L12 Au₃Ni, (111) slab, film thickness 4.6 Å; DFT-PBE; E_vac − EF 5.3 eV
B20 rhodium germanide (P2₁3), (001) slab, film thickness 9.7 Å; DFT-PBE; E_vac − EF 4.5 eV
CoNiSi4, (11-20) film, about 9 Å thick ({110} on the underlying cubic axes), with Ir for the outermost Co; DFT-PBE; E_vac − EF 4.8 eV
ZrSnS₄ (P2/m), 2D sheet, N = 2 layers; DFT (LDA) (remark: doubtful); E_vac − EF 6.7 eV
hcp copper (P6₃/mmc), (0001) slab, film thickness 12.3 Å; optB88-vdW; E_vac − EF 5.1 eV; vs measured: Cu (Fm-3m): work function = 4.59 eV
nickeline (nickel arsenide) (P6₃/mmc), (112̄0) slab, film thickness 3.6 Å; DFT-PBEsol; E_vac − EF 4.7 eV
L10 PdNi, (110) slab, film thickness 9.4 Å; DFT-r2SCAN; E_vac − EF 4.9 eV
HfSnS₂Se₂ (P2/m), 2D sheet, N = 3 layers; PBE+D3(BJ); E_vac − EF 5.9 eV
alpha-Sr₂VO₄ (I4/mmm), (001) slab, film thickness 12.8 Å; DFT-PBE; E_vac − EF 1.9 eV
CrP (chromium monophosphide), (100)-oriented film, around 8 angstroms thick, outermost phosphorus swapped out for antimony; DFT-r2SCAN (remark: doubtful); E_vac − EF 4.4 eV
TaAl (P4/mmm), (110) surface, 9.9 Å film; DFT-PBE; E_vac − EF 4.1 eV
Ti₂Te₂P, boron on the phosphorus site (B_{P}) in a sheet, B doping level: 14.3%; DFT-r2SCAN; E_vac − EF 5.1 eV
Ni₂B (dinickel boride) (I4/mcm), (101) slab, film thickness 6.4 Å; vdW-DF-cx; E_vac − EF 5.0 eV
AgNiAl (I4mm), (110) slab, film thickness 8.5 Å; DFT-PBE; E_vac − EF 4.7 eV
LaCuAl₃, (100)-oriented film, around 8 angstroms thick, outermost copper swapped out for cobalt; optB86b-vdW; E_vac − EF 4.0 eV
WGeSn (C2/m), (100) slab, film thickness 4.3 Å; DFT-PBEsol; E_vac − EF 4.5 eV
HfTiNbN₃ (Imm2), (010) slab, film thickness 8.7 Å; DFT-r2SCAN; E_vac − EF 2.7 eV
HfVO₄, (110)-oriented film, t_film ≈ 7 Å, surface ∥ parent {100}_tet, S replacing the outermost O; DFT-r2SCAN; E_vac − EF 6.2 eV
hcp nickel, (0001) slab, film thickness 16.1 Å; DFT-r2SCAN (remark: doubtful: the cells may be in different spin or electronic states, so their differences needn't come from the stated change); E_vac − EF 4.9 eV; vs measured: Ni (phase not stated): work function = 5.15 eV (thermionic)
B1 tantalum monocarbide, (001) slab, film thickness 11.1 Å; DFT-PBE; E_vac − EF 3.6 eV; vs measured: work function = 4.3 eV ((001) face, experiment quoted from Aizawa)
ZnGa₂S₄ (zinc thiogallate), indium on the zinc site (In_{Zn}) in a sheet, 1/4 substitution; DFT-PBEsol; E_vac − EF 3.7 eV
TiSi2-type titanium digermanide, (010) slab, film thickness 6.4 Å; vdW-DF2; E_vac − EF 4.6 eV
Nb₂AsP (Imm2), (100) slab, film thickness 8.5 Å; revPBE; E_vac − EF 4.5 eV
TiMoSi4 (F222), (110) surface, 8.2 Å film; rVV10; E_vac − EF 4.4 eV
Mo₃SeS₅, bromine on the sulfur site (Br_{S}) (site 1 of 3) in a sheet, Br doping level: 20%; DFT-PBEsol (remark: doubtful); E_vac − EF 3.9 eV
PtPdSi₂ (Pmc2₁), (010) slab, film thickness 6.1 Å; DFT-PBE; E_vac − EF 4.9 eV
zinc blende niobium mononitride, (110) slab, film thickness 10.1 Å; DFT-PBE; E_vac − EF 4.2 eV; vs measured: NbN (phase not stated): work function = 3.92 eV
Al₃Zn (Pm3̄m), (111) slab, film thickness 11.6 Å; DFT (LDA); E_vac − EF 4.3 eV
Ba₂N (dibarium nitride) (R3̄m), (112̄0) slab, film thickness 3.9 Å; DFT-r2SCAN; E_vac − EF 1.7 eV
TaSi (P6₃/mmc), (0001) slab, film thickness 19.7 Å; DFT-PBEsol; E_vac − EF 4.8 eV
Fe₂Pt₃Ni (P2/m), (001) slab, film thickness 13.2 Å; DFT-PBE; E_vac − EF 5.1 eV
LaRhGe₃ (I4mm), (100) slab, film thickness 8.8 Å; r2SCAN+rVV10; E_vac − EF 4.2 eV